Within r²SCAN, Ca4IrIn in C2/c is found to have a net magnetic moment μ of 0.00 μB per atom.
InSb<sub>9</sub>Sn in R3m, No. 160 was studied in r2SCAN+rVV10, for the best-conducting or the mean polarisation (remark: above a zero of ε1 at 0.14 eV that is too damped to count), where its energy ħω_pl of the lowest plasma resonance (highest-conductivity or mean polarisation) equals 14.80 eV.
Within r²SCAN, the (112) Au<sub>4</sub>ScTi surface in P4/mmm, No. 123 is found to have a WF of 3.76 eV.
yttrium oxytungstate in P2<sub>1</sub>2<sub>1</sub>2<sub>1</sub>, No. 19 was studied in HSE, where its V/N equals 13.4 Å3/atom. When it is measured, the volume is 12.98 Å³/atom (diffraction).